We ran rev-vdW-DF2 on Co3Fe in P4/mmm, tetragonal (-1% biaxial strain in the (001) plane) and found that its total magnetic moment per atom is 1.78 μB per atom.
When NbO8TiV2 in Cmmm, orthorhombic (-0.5% uniaxial strain along [100]) is calculated with DFT-PBE, the total magnetic moment per atom is 0.25 μB per atom.
When NiO2Zn in P-4m2, tetragonal is calculated with DFT-PBE (remark: not the ground state), the total magnetic moment per atom is 0.00 μB per atom.
When La3NiO6 in Cmc2_1, orthorhombic is calculated with DFT-r2SCAN, the total magnetic moment per atom is 0.30 μB per atom.
We ran DFT-PBEsol on LiMnO2 in Fddd, orthorhombic (-2.25% biaxial strain in the (001) plane, other dimensions held) and found that its total magnetic moment per atom is 0.00 μB per atom.
We ran DFT-r2SCAN on CrFMg3O4 in I4/mcm, tetragonal and found that its total magnetic moment per atom is 0.00 μB per atom.
When CsF6MgV in Imma, orthorhombic is calculated with DFT-r2SCAN, the total magnetic moment per atom is 0.22 μB per atom.
When Cr2F2Na2O3 in C2/m, monoclinic is calculated with PBE+U, the total magnetic moment per atom is 0.67 μB per atom.
We ran DFT-PBE on O8TaTiV2 in Pm, monoclinic and found that its total magnetic moment per atom is 0.25 μB per atom.
We ran DFT-PBE on CoFe2 in I4/mmm, tetragonal (remark: not the ground state) and found that its total magnetic moment per atom is 1.86 μB per atom.
We ran DFT-PBE on AlBi2FeO6 in P4/mmm, tetragonal and found that its total magnetic moment per atom is 0.24 μB per atom.
We ran DFT-PBE on Mn2SiGe in P21 (+2.25% shear strain between [100] and [010]) and found that its total magnetic moment per atom is 0.51 μB per atom. As measured, unstrained MnSi0.5Ge0.5 (alloy, B20 cubic chiral, P213) has a saturation moment per atom of 0.5 μB (high-field magnetization).
When Ag4FeO16V7 in Pm, monoclinic is calculated with DFT-r2SCAN, the total magnetic moment per atom is 0.54 μB per atom.
When C2MgMnO6 in R-3, rhombohedral is calculated with DFT-PBE, the total magnetic moment per atom is 0.50 μB per atom.
When AgF6MnRb2 in Fm-3m, cubic is calculated with DFT-PBEsol, the total magnetic moment per atom is 0.40 μB per atom.
When CoFeNiPt in Pmmm, orthorhombic is calculated with DFT-PBEsol, the total magnetic moment per atom is 1.39 μB per atom. When Fe0.25Co0.25Ni0.25Pt0.25 (alloy, Fm-3m) is measured, the saturation moment per atom is 1.456 μB (50 K, isothermal magnetization curve).